According to HSEsol, the (10-10) surface of In5Sn (R32) (4.9 Å film) has a theoretical band gap of 0.0 eV. At the r2SCAN meta-GGA level, the (100) face of RbAgO<sub>2</sub> (C2/c, No. 15) (film 13.1 angstroms in thickness) shows a theoretical band gap of 0.9 eV. At the DFT (PBEsol) level, CoSbP (P21/c) shows an average volume per atom of 16 Å³ per atom. According to PET-OMat-S (machine-learned potential), Zn-site Cd (site 5 of 7) in MgHfZn<sub>11</sub> (P-1, No. 2) (1 of 22 replaced) has a substitution energy E<sub>sub</sub> of 0.3 eV. At the vdW-DF-cx level, a (11-20) surface slab of TaTiSi<sub>2</sub> (approx. thickness: 7 Å, orientation: {110} (parent cubic basis), substitution: C for outermost Si) shows an electronic DOS in a window of about ±0.2 eV centered on the Fermi energy of 0.622 states/eV per atom. According to HSE06 hybrid DFT, a neutral native H interstitial in RbMgH<sub>2</sub>F (P4/mmm, No. 123) (40 atoms per supercell, pure elements as reference) (remark: doubtful: it includes the strain energy of another functional's geometry) has a defect formation enthalpy ΔH<sub>f</sub> of 2.9 eV. At the HSE06 hybrid DFT level, InGaPAs (P-4m2) shows a theoretical largest spacing between adjacent energy levels near the Fermi level of 1.192 eV and a theoretical E<sub>gap</sub> (HOMO-LUMO) of 1.192 eV. According to PET-MAD-S 1.6 (machine-learned potential), ordered Tl<sub>2</sub>S<sub>0.5</sub>Te<sub>0.25</sub>Se<sub>0.25</sub> (P-1, No. 2) has an average volume per atom of 33 Å³ per atom. According to rev-vdW-DF2, a neutral Al vacancy defect (site 1 of 3) in Ti<sub>2</sub>Al<sub>5</sub> (P-1, No. 2) (supercell size: 28 atoms) has an electronic DOS in a window of about ±0.4 eV centered on the Fermi energy of 0.669 states/eV per atom. At the r2SCAN meta-GGA level, Rb<sub>2</sub>PtTe<sub>2</sub> (C2/m, No. 12) shows an a of 9.107 Å, a length of lattice vector b of 10.77 Å and a c of 4.019 Å. According to HSE06 hybrid DFT, the (110) face of ScHfRuCo (F-43m, No. 216) (film 4.4 angstroms in thickness) (remark: doubtful: it includes the strain energy of another functional's geometry) has a surface formation energy of 2.2 J/m². According to HSE06 hybrid DFT, CaFeCoC<sub>2</sub> (I-4m2, No. 119) (remark: doubtful: it includes the strain energy of another functional's geometry) has an E<sub>form</sub> of 0.3 eV/atom. According to DFT-LDA, Zr<sub>2</sub>AuGe<sub>2</sub> (P4/mbm, No. 127) has a bulk modulus B of 151 GPa. According to SevenNet-0 (machine-learned potential), HfNi3Ge2 (P63/mmc) has an average volume per atom of 14 Å³ per atom. According to r2SCAN meta-GGA, ZnSnO<sub>3</sub> (C2, No. 5) has a theoretical band gap of 0.9 eV. In experiments on ZnSnO3 (R-3), the optical gap is 3.7 eV (at an unstated temperature, by optical absorption). At the r2SCAN+SOC level, the (010) face of In<sub>2</sub>Au<sub>2</sub>Sn (P2<sub>1</sub>/m, No. 11) (film 7.1 angstroms in thickness) shows an electronic DOS in a window of about ±0.2 eV centered on the Fermi energy of 0.516 states/eV per atom. At the HSE06 hybrid DFT level, tetragonal SrTiO3 (I4/mcm) shows a theoretical largest spacing between adjacent energy levels near the Fermi level of 3.381 eV and a theoretical E<sub>gap</sub> (HOMO-LUMO) of 3.381 eV. As measured, it has a band gap of 3.22 eV (perovskite, single crystal, 8 K, photoluminescence). According to MACE-MPA-0 (machine-learned potential), a neutral native Nb interstitial in NaBaNb<sub>2</sub>O<sub>6</sub> (Cmmm, No. 65) (30 atoms per supercell, pure elements as reference) has a defect formation enthalpy ΔH<sub>f</sub> of 2.6 eV. At the r2SCAN meta-GGA level, a neutral Be vacancy (14-fold site) in Be12Mo (I4/mmm) (52-atom cell, Mo-rich) shows a defect formation enthalpy ΔH<sub>f</sub> of 1.4 eV. According to HSE06 hybrid DFT, Sb substituting for Po in NaLiPo (P4/nmm) (1 in 8) (remark: doubtful) has a total spin magnetic moment of the cell of 1 μB and a largest atomic spin magnetic moment of 0.356 μB. According to SevenNet-0 (machine-learned potential), Bi<sub>2</sub>OS<sub>2</sub> (C2/m, No. 12) has an E<sub>form</sub> of -0.6 eV/atom. At the rVV10 level, SnMoS<sub>4</sub> (Cm, No. 8) shows an average volume per atom of 21 Å³ per atom. At the rVV10 level, Te-site Sb (site 6 of 7) in ordered W<sub>0.5</sub>Mo<sub>0.5</sub>S<sub>0.25</sub>Te<sub>1.75</sub> (P1, No. 1) (1 of 14 replaced) (remark: doubtful: it relaxed to a cell whose proportions differ from the given one's by over 8%) shows a total spin magnetic moment of the cell of 0.359 μB and a largest atomic spin magnetic moment of 0.071 μB. At the r2SCAN meta-GGA level, the (0001) face of Ru<sub>2</sub>Co (P-3m1, No. 164) (film 12.6 angstroms in thickness) (remark: doubtful) shows a surface formation energy of 2.5 J/m².